Simulation summary

| Formula | Space group | System | Theory | Remark | Result | observed |
|---|---|---|---|---|---|---|
| Ca3SnI8 | P3m1 | -1% biaxial strain in the (0001) plane | LDA | - | average volume per atom 37.3 Å³ per atom | - |
| HfZrO3Se | No. 25 | - | MACE-MPA-0+D3(BJ) (machine-learned potential) | - | isotropic shear modulus μ (Hill approximation) 42.93 GPa; E_VRH 111.2 GPa; ν_H 0.295; longitudinal wave velocity of the polycrystalline aggregate 4.650 km/s; polycrystalline transverse sound velocity 2.506 km/s; θ_D from the mean sound velocity 330.1 K | - |
| Mn2PI | Cm | -3% uniaxial strain along [100] | GGA-PBE | - | highest spin moment of any atom 3.700 μB; strain energy 4.997 meV atom⁻¹; axial stress under uniaxial loading (tensile positive) -2.342 GPa | - |
| RuAl2 | No. 139 | P = 20 GPa | GGA-PBE | without LO-TO splitting | highest optical phonon frequency at Γ 494 cm⁻¹ | - |
| CdI2-type HfS2 | - | +2% strain applied along the [11-20] axis | HSE06@PBE | - | computed band gap 1.76 eV | unstrained HfS2 (P-3m1): band gap 2.06 eV (20 K, transmittance and thermoreflectance) |
| SnGeSi2O8 | No. 6 | +2.4% uniaxial deformation along [001], cell otherwise fixed | GGA-PBEsol | - | CBM effective mass 0.31 m_0 | - |
| Y3AlN4 | No. 8 | - | r²SCAN | - | mean distance between the yttrium site and the 4 closest atoms 2.290 Å | - |
| YBiTe3 | No. 160 | biaxial ε_∥ = +1.6%, (0001) plane | HSE06@PBE | - | computed minimum direct band gap 1.124 eV | - |
| CdS | P63mc | started as P63mc | revPBE | doubtful: it includes the strain energy of another functional's geometry | E_form -0.62 eV atom⁻¹ | CdS (α, wurtzite, P63mc): formation enthalpy -34.5 kcal/mol, or -0.748 eV/atom (298 K) |
| CdGeO2 | No. 129 | in the CdSnO2 lattice | r²SCAN+rVV10 | - | computed minimum direct band gap 2.120 eV | - |
| Sc3GaO6 | No. 148 | - | vdW-DF-cx | doubtful: it includes the strain energy of another functional's geometry | energy relative to the ordered R3 structure -7.023 meV atom⁻¹ | - |
| Ni | No. 63 | - | WC | doubtful: it includes the strain energy of another functional's geometry | structural energy difference ΔE relative to the fcc phase 221.3 meV atom⁻¹ | - |
| GeBiSbTe4 | - | sheet, +1% biaxial strain in its plane | GGA-PBE | without LO-TO splitting | highest optical phonon frequency at Γ 172 cm⁻¹ | - |
| ZrSSe | - | atomically thin sheet | r²SCAN | doubtful | ionization potential (IP) 6.90 eV | - |
| NbZrN2 | P-6m2 | - | LDA | - | DOS near E_F (about ±0.2 eV) 0.370 states/eV per atom | - |
| Li2PdH4 | I4/mmm | +3% biaxial strain in the (001) plane | GGA-PBE | - | static k value 10.8 | - |
| ordered Zr0.5Ti0.5O2 | No. 119 | - | GGA-PBEsol | - | computed minimum direct band gap 2.462 eV | Zr0.5Ti0.5O2 (alloy, Pbcn): band gap 3.65 eV (diffuse reflectance at room temperature) |
| TaNb2VO10 | No. 38 | - | optB88-vdW | doubtful: it includes the strain energy of another functional's geometry | E_form -2.68 eV atom⁻¹ | - |
| CaFCl | P4/nmm | +1.5% biaxial strain in the (001) plane, other dimensions held | GGA-PBE | - | CBM effective mass 0.74 m_0 | - |
| RuPd2Ni3Si3 | No. 38 | biaxial ε_∥ = +1.5%, (001) plane | revPBE | - | DOS near E_F (about ±0.2 eV) 0.542 states/eV per atom; strain energy 4.767 meV atom⁻¹; average of the two in-plane principal stresses (tension taken as positive) 3.621 GPa | - |
| austenite (Fe) | - | - | PET-OMat-S (machine-learned potential) | not the ground state | isotropic shear modulus μ (Hill approximation) 99.39 GPa; E_VRH 227.2 GPa; stiffness matrix element C11 165.5 GPa; stiffness matrix element C12 76.19 GPa; stiffness matrix element C44 168.4 GPa; ν_H 0.143 | Young's modulus 120 GPa (austenite (fcc), 1185 K, dynamic technique), C11 154 GPa (fcc, 1428 K), C12 122 GPa (fcc, 1428 K), C44 77 GPa (γ (fcc), single crystal, 1428 K, adiabatic, approximate); Fe (bcc, Im-3m): shear modulus 83 GPa; Fe (α, bcc, Im-3m): Poisson's ratio 0.29 |
| V2O2ClBr | - | atomically thin sheet, biaxial in-plane strain ε = +2.4% | GGA-PBE | - | average nearest-neighbor distance 2.140 Å; vertical height h between the lowest and highest atoms 5.101 Å; distance from vanadium to the closest atom in its first coordination shell 1.975 Å; maximum distance from V to its first-shell neighbors 2.393 Å | - |
| InAu2Sb2 | I4/mmm | - | GGA-PBE | - | DOS near E_F (about ±0.2 eV) 0.354 states/eV per atom | - |
| Si2GeO6 | No. 21 | biaxial ε_∥ = +2.25%, (001) plane | HSE06@PBE | - | computed band gap 6.47 eV | - |
| HfTaNbN3 | Imm2 | - | SevenNet-0 (machine-learned potential) | - | lowest zone-center optical phonon frequency (negative if imaginary) -118.6 cm⁻¹ | - |
| In3GaSe4 | P3m1 | - | PBE+D3(BJ) | - | lowest zone-center optical phonon frequency (negative if imaginary) 18.58 cm⁻¹ | - |
| Sn3CuO4 | No. 99 | - | GGA-PBEsol | - | computed band gap 0.00 eV | - |
| In6PSb5 | No. 115 | - | PET-OMat-S (machine-learned potential) | - | bulk elastic modulus 41 GPa | - |
| Ta2Ru2IrCo3 | No. 12 | - | GGA-PBEsol | - | mean distance between the iridium site and the 12 closest atoms 2.651 Å | - |
| Au4In7Sb | No. 38 | P = 4 GPa | LAK | - | DOS near E_F (about ±0.4 eV) 0.312 states/eV per atom | - |
| GeSiS4 | I-4 | - | GGA-PBE | doubtful: it includes the strain energy of another functional's geometry | E_form -0.47 eV atom⁻¹ | - |
| PtInAl | No. 216 | biaxial ε_∥ = +3.6%, (001) plane | GGA-PBE | - | average volume per atom 20.7 Å³ per atom | - |